Simulation summary

CoIr [P4/nmm], P4/nmm order with 17% unlike pairs by PET-OMat-S (machine-learned potential) -> volume 13 A^3/atom
BaPbZr2O6 [Amm2] by r2SCAN meta-GGA -> volume 15 A^3/atom
cubic PdSe₂, -0.75% biaxial strain in the (110) plane by r2SCAN meta-GGA -> volume 20 A^3/atom; vs experimental value: unstrained PdSe2 (Pbca): volume 21.20 Å³/atom (diffraction)
GaLiS₂ [P3m1] by MACE-MPA-0 (machine-learned potential) -> volume 21 A^3/atom; vs experimental value: GaLiS2 (Pna21): volume 20.01 Å³/atom (diffraction)
C₂GeSn₃ [P3m1] by DFT (PBEsol) -> volume 19 A^3/atom
SiSn [C2/c] by GFN1-xTB (tight binding) -> volume 27 A^3/atom
NbC [P-6m2] by DFT (PBEsol) -> volume 11 A^3/atom; vs experimental value: NbC (Fm-3m): volume 11.16 Å³/atom (diffraction)
B2 CoGa by r2SCAN meta-GGA -> volume 12 A^3/atom; vs experimental value: volume 11.92 Å³/atom (diffraction)
HgZnGa4S8 [C2], at 1.5 GPa by DFT (PBE) -> volume 22 A^3/atom
Cl₆Cs₂PbSn [P4/mmm], -2% biaxial strain in the (001) plane by DFT (PBE) -> volume 35 A^3/atom
O₄TiZr [I-4m2] by PW91 -> volume 13 A^3/atom
Heusler LiNi₂Sn, +2% biaxial strain in the (110) plane by PET-OMAD-S (machine-learned potential) -> volume 13 A^3/atom; vs experimental value: unstrained LiNi2Sn (Fm-3m): volume 13.25 Å³/atom (diffraction)
La₂O₉Ta₂ [C2/m] by DFT (PBE) -> volume 15 A^3/atom
O₈SiSn₃ [R-3], +1.6% biaxial strain in the (0001) plane by MACE-MPA-0 (machine-learned potential) -> volume 11 A^3/atom
Br₄PdRb₂ [P4/mmm] by DFT (PBEsol) -> volume 36 A^3/atom
PtSe₄W [P3m1] by vdW-DF-C09 -> volume 21 A^3/atom